Simulation summary

Pb₂VMo₂Se₁₀ (P3̄m1), in the Sn₂VMo₂Se₁₀ lattice; rVV10; average DOS within approximately ±0.4 eV of the Fermi level: 0.813 states/eV per atom; spin polarization around the Fermi energy: 17.89 %; largest atomic spin magnetic moment: 1.358 μ_B
In₄Al₂PAs₅ (P3m1); PET-OMat-S+D3(BJ) (machine-learned potential); average volume per atom: 26.0 Å³/atom
Fr₃KBrCl₃ (Amm2); PET-MAD-S 1.6 (machine-learned potential); average volume per atom: 43.3 Å³/atom
Cd₄HgZnTe₆ (P3m1), uniaxially strained by +1% along [0001]; Stillinger-Weber (force field); energy difference ΔE with respect to the unstrained lattice: 0.575 meV atom⁻¹; axial stress under uniaxial loading (tensile positive): 0.562 GPa
Al₂GaPAs₂ (Imm2); DFT-PBEsol; lowest zone-centre optic mode frequency (negative when imaginary): 90.53 1/cm; ⟨ε_∞⟩: 10.10; long-wavelength index of refraction (isotropic average): 3.179
MgAl₂GeO₆ (R3̄); BLYP; calculated E_g: 4.18 eV
AgMnS2 (P63/mmc); DFT-r2SCAN (remark: doubtful: it relaxed to a cell whose proportions differ from the given one's by over 8%); formation energy: -0.61 eV per atom
barium silicide (P4₃32), +1.5% (001) biaxial strain; DFT-PBEsol (remark: without LO-TO splitting); highest optical phonon frequency at Γ: 362 1/cm [experiment: BaSi2 (orthorhombic, Pnma): highest zone-centre phonon = 486 cm⁻¹ (film, Raman microscopy)]
C₈H₁₀FNO (P1̄); HSE06+D3; mass per unit volume: 1.415 g/cm^3; mean NN distance: 1.138 angstrom; a-axis lattice constant: 5.412 angstrom; unit cell dimension b: 8.097 angstrom; unit-cell parameter c: 8.906 angstrom; average of the 2 shortest interatomic distances from the F site: 1.460 angstrom
Cd₂HgS₃ (P3m1); PET-OMAD-S (machine-learned potential); bulk modulus B_0: 60 GPa
Eu₂SnSeTe₂ (Immm); PET-OMat-S (machine-learned potential) (remark: without LO-TO splitting); highest optical phonon frequency at Γ: 128 1/cm
LaAu4Al3 (P4/mmm); PET-OMAD-S (machine-learned potential); lowest zone-centre optic mode frequency (negative when imaginary): 37.54 1/cm
Nb₇Ni (R3̄m), uniaxially strained by -1% along [112̄0]; DFT-HSE06; average DOS within approximately ±0.4 eV of the Fermi level: 0.742 states/eV per atom; energy difference ΔE with respect to the unstrained lattice: 0.860 meV atom⁻¹; axial stress under uniaxial loading (tensile positive): -1.458 GPa
C₁₀H₁₄O₄Pt (P1̄), at a pressure of 6 GPa; DFT-HSE06; average electron effective mass: 1.87 m0
Sr₃Ag₂Zn₂As₄ (P3̄m1); PET-MAD-S 1.6 (machine-learned potential); bulk modulus B_0: 55 GPa
Mo₆Al₇ (R3̄m), uniaxially strained by +2% along [0001]; M06-SX; average DOS within approximately ±0.4 eV of the Fermi level: 0.369 states/eV per atom
NiAg4 (Immm); EAM (force field); lowest zone-centre optic mode frequency (negative when imaginary): 59.20 1/cm
Hf₂SeS (P3̄m1); MACE-MPA-0 (machine-learned potential); lowest zone-centre optic mode frequency (negative when imaginary): 36.01 1/cm
PbGeSi₃ (C2/m); DFT-r2SCAN; formation energy: 0.18 eV per atom
Ir₄Mg₃Si (I4/mmm); DFT-r2SCAN; average volume per atom: 14.0 Å³/atom
CsLaPb₂O₆ (P4/mmm); DFT-HSE06; calculated E_g: 0.00 eV
NiPt3S4 (Fmmm); PBEsol+DMFT; largest persistent d-electron local moment in the paramagnet: 0.247 μ_B; highest instantaneous on-site magnetic moment of the d electrons: 0.985 μ_B; quasiparticle mass enhancement 1/Z: 1.255
Nb3SnC (Cmcm); DFT-PBEsol; average volume per atom: 15.9 Å³/atom
W2CoPt2Ni (P4mm); DFT-r2SCAN; average volume per atom: 13.9 Å³/atom
Ti5Se4 (I4/m), at 2.5 GPa; DFT-PBEsol; average volume per atom: 17.1 Å³/atom
Fe₆InSi (P6̄m2); DFT-PBEsol; calculated E_g: 0.00 eV
Ba₃Sc₂Bi₄ (C2/m); DFT-r2SCAN; formation energy: -1.02 eV per atom
CuAgAl₂S₃Te (Pm); DFT-HSE06; formation energy: -0.71 eV per atom
Li5RuO4 (C2/m); DFT (LDA); largest atomic spin magnetic moment: 2.044 μ_B
RbAgC2 (P42/mmc); DFT (LDA) (remark: doubtful: it relaxed to a cell whose proportions differ from the given one's by over 8%); average volume per atom: 24.2 Å³/atom
Pb₃CdSe₄ (P4/mmm); MACE-MPA-0 (machine-learned potential) (remark: without LO-TO splitting); highest optical phonon frequency at Γ: 166 1/cm
Zr2PtIr3Si4 (P-4m2), on the lattice of Zr2PtNi3Si4; PET-OMat-S (machine-learned potential); Hill-averaged shear modulus G_H: 76.98 GPa; Young's modulus E in the Hill approximation: 214.3 GPa; second-order elastic constant C11: 386.8 GPa; second-order elastic constant C12: 292.3 GPa; second-order elastic constant C13: 290.1 GPa; second-order elastic constant C33: 461.7 GPa